Compound  Symmetry  System  Theory  Remark  Result  measured
orthorhombic Mo3 Ta1 Ti2  Cmmm  (010) surface, d_slab = 6.9 Å  WC  doubtful: it includes the strain energy of another functional's geometry  surface energy per unit area 2.7 J/m^2  -
monoclinic Hf1 Pt1 S2 Se2  Pm  neutral S monovacancy (next to 1 Hf and 2 Pt), 24-atom supercell, elemental reference states  DFT (LDA)  doubtful: it includes the strain energy of another functional's geometry  formation enthalpy 2.2 eV  -
anti-NiAs-type NbN  -  (10-10) surface, d_slab = 5.2 Å  rev-vdW-DF2  doubtful: it includes the strain energy of another functional's geometry  surface energy per unit area 2.5 J/m^2  -
SrAl4  I4/mmm  Ca substituting for Sr, 1 in 5  PET-OMat-S (machine-learned potential)  -  substitution energy 0.2 eV  -
monoclinic Au1 Bi2 Pd1 Sn6  P2  (001) surface, d_slab = 11.7 Å  DFT (LDA)  doubtful  near-Fermi-level density of states (DOS, window half-width ≈ 0.2 eV) 0.490 states/eV per atom  -
tetragonal Al2 O4 Zn1  I41/amd  In at the Zn position, 1/4 substitution  PW91  doubtful  total spin moment m_s of the cell 0.204 μ_B; highest spin moment of any atom 0.069 μ_B  -
C15 ScCo2  -  -  DFT-PBE  -  near-Fermi-level density of states (DOS, window half-width ≈ 0.4 eV) 1.188 states/eV per atom; spin polarization near E_F -42.70 %; highest spin moment of any atom 1.076 μ_B  -
Al2GaB3P6  Cm  -  DFT-PBE  -  static k value 11  -
alpha-cristobalite SiO2  -  -  DFT-PBE  -  lattice parameter a 5.091 Å; lattice parameter c 7.110 Å  a = 4.96, c = 6.94 Å (α-cristobalite)
hexagonal Na1 Nb1 S1 Se1  P-6m2  (11-20) surface, d_slab = 3.4 Å  DFT (LDA)  -  surface energy per unit area 1.1 J/m^2  -
orthorhombic Cu1 In4  Ccce  -  PET-OMAD-S (machine-learned potential)  -  lowest q = 0 optical phonon frequency ν_opt (minus sign if imaginary) 27.39 cm-1  -
Mn3Ir  P63/mmc  (0001) surface, 7.9 Å film  DFT (r2SCAN)  doubtful  workfunction 5.0 eV  -
monoclinic Al4 As3 In2 P2 Sb1  Cm  -  DFT-PBEsol  -  ΔH_f -0.3 eV atom⁻¹  -
PdSn  Pnma  (010) surface, 8.0 Å film  DFT (LDA)  -  workfunction 4.5 eV  -
HfO2  Pca21  (100) surface, 5.2 Å film  AM05  doubtful: it includes the strain energy of another functional's geometry  surface energy per unit area 1.3 J/m^2  -
rhombohedral Ge1 S1 Se1 Sn1  R3m  (11-20) surface, d_slab = 8.0 Å  PET-OMat-S (machine-learned potential)  -  surface energy per unit area 0.2 J/m^2  -
rhombohedral Ge1 Sb2 Se2 Te2  R3m  2D sheet, 2 ML  hybrid DFT (HSE06)  doubtful: the gap is so narrow that the bands may be crossed or inverted  calculated E_g^dir 0.240 eV  -
monoclinic Nb1 O4 Y1  P21  (001) surface, d_slab = 15.8 Å  PBE0@PBE  -  calculated VBM–CBM gap 4.5 eV  bulk Nb1 O4 Y1 (C2/c): band gap 4.4 eV (transmittance)
GeSiO4  P-421m  -  SevenNet-0+D3(BJ) (machine-learned potential)  -  cell volume per atom 9 Å³/atom  -
MgO  Fm-3m  (110) surface, 13.5 Å film  DFT-PBE  -  electron affinity 2.6 eV  MgO (Fm-3m): electron affinity 1.2 eV
Nb4AsP3  C2  -  SevenNet-l3i5 (machine-learned potential)  -  incompressibility 188 GPa  -
HP3-SiS2  -  (110) surface, d_slab = 9.5 Å  DFT (LDA)  -  E_vac − E_VBM 6.8 eV  -
rhombohedral Ge1 N2 Zn1  R3m  (11-20) surface, d_slab = 4.8 Å  DFT (r2SCAN)  -  calculated VBM–CBM gap 0.8 eV  Ge1 N2 Zn1 (Pna21): band gap 3.4 eV (vapor-liquid-solid grown, photoluminescence)
LaLu5Al2O12  Cm  -  hybrid DFT (HSE06)  -  calculated VBM–CBM gap 5.7 eV  -